Simulation summary

| Compound | Symmetry | System | Theory | Remark | Result | measured |
|---|---|---|---|---|---|---|
| Fe-Co-Ni compound Fe₂Co₃Ni₃ | P4mm | - | MACE-MPA-0 (machine-learned potential) | - | V/N 11.2 Å³/atom | - |
| scandium indium oxide (ScInO₃) | C2/m | - | GGA-PBEsol | - | ρ 5.477 g/cm3; nearest-neighbor distance averaged over all atoms 2.051 Å; lattice parameter a 11.98 Å; b lattice parameter 3.213 Å; c 6.820 Å; lattice angle β of the conventional cell 106.3 deg | - |
| hafnium zirconium oxide (HfZrO₄) | P2₁/m | - | GGA-PBE | - | V/N 11.4 Å³/atom | - |
| rutile TiO2 | P42/mnm | at 6 GPa | GGA-PBE | without LO-TO splitting | highest-frequency Γ mode without LO–TO splitting 802 1/cm | TiO2 (rutile, P42/mnm) at ambient pressure: highest zone-centre phonon 24.78 THz (B2g mode, Raman scattering) |
| BeLa₃PS₄ | P-43m | - | GGA-PBEsol | - | V/N 24.9 Å³/atom | - |
| molybdenum chromium boride (MoCrB₈) | C2/m | +0.8% uniaxial strain parallel to [010] | GGA-PBEsol | - | longest center-to-vertex distance in the B coordination polyhedron 2.271 Å; ⟨ε_⊥⟩ -0.119 % | - |
| hafnium tantalum silicide (HfTaSi₂) | Cmmm | - | GGA-PBEsol | doubtful: it includes the strain energy of another functional's geometry | formation enthalpy -0.41 eV atom⁻¹ | - |
| BaNbMnBi2 | I-4m2 | - | GGA-PBEsol | - | magnetic moment 0.39 μB/atom | - |
| SnSi5 | P3m1 | - | MACE-MPA-0 (machine-learned potential) | - | G_VRH 35.64 GPa; polycrystalline Young's modulus (Hill) 92.51 GPa; elastic constant C11 127.2 GPa; elastic constant C12 50.90 GPa; elastic constant C13 45.57 GPa; elastic constant C33 148.8 GPa | - |
| TaSbO₅ | Pm | +1.6% biaxial strain parallel to (100) | GW (G₀W₀@PBE) | - | theoretical E_g 2.96 eV | - |
| rutile GeO₂ | P4₂/mnm | +0.75% biaxial strain parallel to (001) | GGA-PBE | doubtful | static dielectric constant ε_0 16.1 | unstrained GeO2 (P42/mnm): static permittivity 14.5 (single crystal, in the basal plane, infrared reflectance) |
| GeSi₂O₆ | C222 | - | PBEsol+D3(BJ) | - | theoretical E_g (direct) 4.346 eV | - |
| Na2SnO3 | Cmcm | - | r2SCAN meta-GGA | doubtful | harmonic mean of the directional hole effective masses 3.006 m_0 | - |
| SrZrFe4 | F-43m | at 16 GPa | GGA-PBE | - | lattice parameter a 6.973 Å; ρ 7.878 g/cm3; nearest-neighbor distance averaged over all atoms 2.599 Å; minimum first-shell distance around Sr 2.892 Å; longest center-to-vertex distance in the Sr coordination polyhedron 3.020 Å; ΔV/V -13.19 % | - |
| AlRe3 | Fm-3m | - | PET-MAD-S 1.6 (machine-learned potential) | - | formation enthalpy -0.02 eV atom⁻¹ | - |
| gallium aluminum antimonide (GaAlSb₂) | P3m1 | - | PET-MAD-S 1.6 (machine-learned potential) | - | V/N 29.2 Å³/atom | - |